First-principles data

Ni2Te (nickel telluride) [P63/mmc]
functional: HSE06 hybrid DFT
computed band gap: 0.0 eV

KBeSb (potassium beryllium antimonide) [P63/mmc]
functional: rVV10
volume: 28 Å³ per atom

TiSe2 (titanium selenide) [P63mc], +1.6% biaxial strain in the (0001) plane
functional: r2SCAN+D3(BJ)
strain normal to the (0001) plane: -0.969 %

AlGa3Sb4 (aluminum gallium antimonide) [P-43m]
functional: HSE06 hybrid DFT
computed band gap: 1.1 eV

K2AuCoO4 (potassium gold cobalt oxide) [Pm]
functional: r2SCAN meta-GGA
shear modulus (Hill average): 18.06 GPa
Young's modulus (Hill average): 46.84 GPa
highest zone-centre vibration of the computed cell: 672.4 cm⁻¹
largest spin moment on one atom: 1.627 μB
Poisson's ratio (Hill average): 0.297
longitudinal speed of sound in a polycrystal: 3.720 km/s

NbRh2Al3 intermetallic [P4/mmm]
functional: SCAN
remark: doubtful: it includes the strain energy of another functional's geometry
energy of formation: -1.0 eV per atom

HgMg5S4Te2 [R3]
functional: HISS
elastic Debye temperature: 246.6 K

Mg2CuAlSe4 [I-42m], +1.5% biaxial strain in the (100) plane
functional: PET-OMAD-S (machine-learned potential)
remark: without LO-TO splitting
top optical phonon: 337 cm⁻¹

CoB [P63/mmc]
functional: GGA-PBEsol
elastic Debye temperature: 744.0 K
expt.: CoB (Pnma): Debye temperature = 696 K (calorimetric, low-temperature specific heat)

FeCo2Ga intermetallic [Fm-3m], -0.75% uniaxial strain along [111]
functional: HSE06 hybrid DFT
volume: 12 Å³ per atom
expt.: unstrained FeCo2Ga (Fm-3m): volume = 11.80 Å³/atom (diffraction)

Sn4Ge7Si [P3m1], -2% biaxial strain in the (0001) plane
functional: BLYP
volume: 29 Å³ per atom

ZrNbIn intermetallic [I4mm]
functional: HSE06 hybrid DFT
remark: without LO-TO splitting
top optical phonon: 190 cm⁻¹